Simulation summary

MgLaNS in R3m by DFT (PBEsol) -> static dielectric constant ε0 21.9
Hf₃Zn₂Ga in #164 by AM05 (remark: doubtful: it includes the strain energy of another functional's geometry) -> ΔHf -0.27 eV/atom
CuBO2 in C2/c by rVV10 -> ΔHf -1.61 eV/atom
HfPd6In in P4/mmm by r2SCAN meta-GGA -> a-axis lattice constant 3.993 angstrom, unit-cell parameter c 7.976 angstrom, crystallographic density Dx 12.17 g cm⁻³, mean nearest-neighbor separation 2.802 angstrom
Y2FeZnC in P4/mmm, +3.6% uniaxial strain along [110], other dimensions held by vdW-DF3-opt1 -> density of electronic states g(E) within roughly 0.2 eV on either side of the Fermi level 0.445 states/eV per atom, strain energy 10.43 meV atom⁻¹, σ (uniaxial, tension positive) 5.624 GPa
CaAlGeH in P3m1 by TASK -> electron effective mass m* 0.32 m0
Ba3Y in Pmm2 by DFT (PBEsol) -> ΔHf 0.19 eV/atom
bridgmanite (MgSiO₃) in #62 by DFT (PBEsol) -> ΔHf -2.74 eV/atom; vs measured: formation enthalpy = -2.9955 eV/atom (perovskite (orthorhombic), 298 K)
FeCo₂In₂Ga₂ in #69 by DFT-LDA (remark: doubtful: it includes the strain energy of another functional's geometry) -> mixing enthalpy with respect to I4/mmm FeCo₂In₄ and I4/mmm FeCo₂Ga₄ 74.98 meV atom⁻¹
Ga₆AlAsSb₆ in #44, under uniaxial strain of +1% in the [100] direction, other dimensions fixed by PET-OMAD-S (machine-learned potential) -> minimum optical phonon frequency ω_min at the Γ point (imaginary modes negative) 36.72 cm⁻¹
Rb₂AuCl in #63, +1.2% uniaxial strain parallel to [010] by DFT (PBEsol) (remark: without LO-TO splitting) -> maximum zone-center phonon frequency (no LO-TO splitting) 141 cm⁻¹
Na₂TlPSe₄ in #121, pressurized to 2 GPa by r2SCAN meta-GGA (remark: without LO-TO splitting) -> maximum zone-center phonon frequency (no LO-TO splitting) 426 cm⁻¹
ordered BeS₀.₅Se₀.₅ in #122, under uniaxial strain of +1.6% in the [100] direction, other dimensions fixed by DFT (PBEsol) -> strain energy 1.692 meV atom⁻¹, σ (uniaxial, tension positive) 2.269 GPa
Sr₃Ga₂SnSi in #44 by r2SCAN meta-GGA -> mean atomic volume 29.0 A^3/atom
ScBa2TaO6 in Amm2, on the lattice of ScPb2TaO6 by MS1 -> computed bandgap 2.34 eV; vs measured: unstrained ScBa2TaO6 (Fm-3m): band gap = 4.66 eV (powder, diffuse reflectance)
Nb3AsP2 in P-6m2 by DFT (PBEsol) (remark: doubtful) -> basal-plane ρe-ph at 300 K 31.77 micro-ohm cm, ρc (phonon-limited, 300 K) 14.51 micro-ohm cm, electron-phonon coupling constant λ 0.089, 300 K electron mean free path 20.97 nm
ScAsSe in #139 by SOGGA11 -> minimum optical phonon frequency ω_min at the Γ point (imaginary modes negative) -116.2 cm⁻¹
YGaH₆ in #166 by DFT (PBEsol) -> minimum optical phonon frequency ω_min at the Γ point (imaginary modes negative) 129.4 cm⁻¹
SrRuP in #129, -2.4% (001) biaxial strain by HSE06 hybrid DFT (remark: without LO-TO splitting) -> maximum zone-center phonon frequency (no LO-TO splitting) 395 cm⁻¹
orthorhombic OsB₂ in #59, -1% (001) biaxial strain by rev-vdW-DF2 -> density of electronic states g(E) within roughly 0.2 eV on either side of the Fermi level 0.200 states/eV per atom
BaSrSc₂S₆ in #8 by MACE-MPA-0+D3(BJ) (machine-learned potential) -> mean atomic volume 24.5 A^3/atom
MgZnSeTe in R3m, -1.6% biaxial strain in the (0001) plane by r2SCAN meta-GGA -> strain energy 4.802 meV atom⁻¹, average of the two in-plane principal stresses (tension taken as positive) -1.729 GPa
VTaC in #11 by r2SCAN meta-GGA -> intrinsic resistivity at 300 K 23.8 micro-ohm cm
SrLi₂GeS₂Se₂ in #5, +2% equibiaxial strain in (001), other strain components zero by MS0 -> computed direct band gap 2.299 eV
Y₆CrIn₂N₃ in #12 by PBEsol+DMFT -> largest paramagnetic-state d-shell local moment at long times 4.638 μB, instantaneous d-shell moment (maximum over sites) 4.684 μB
RbVBr₃ in #194 by r2SCAN meta-GGA (remark: not the ground state) -> ΔHf -1.70 eV/atom
ordered Si₀.₅Ge₀.₅ in #187, -0.5% (0001) biaxial strain by MACE-MPA-0 (machine-learned potential) -> mean atomic volume 21.7 A^3/atom
In6PAs5 in C222 by r²SCAN+D3(BJ)-ATM -> computed direct band gap 0.295 eV
TiVGe in #139 by AM05 -> ΔHf -0.63 eV/atom
Rb2PbZnF6 in Fm-3m, at 7.5 GPa by HSE06 hybrid DFT -> computed direct band gap 6.192 eV
BaPbW2O6 in Fm-3m by HSE06 hybrid DFT -> ΔHf -1.84 eV/atom
MgB2GeO6 in R-3, +1.5% biaxial strain in the (11-20) plane by r2SCAN meta-GGA -> mean atomic volume 8.9 A^3/atom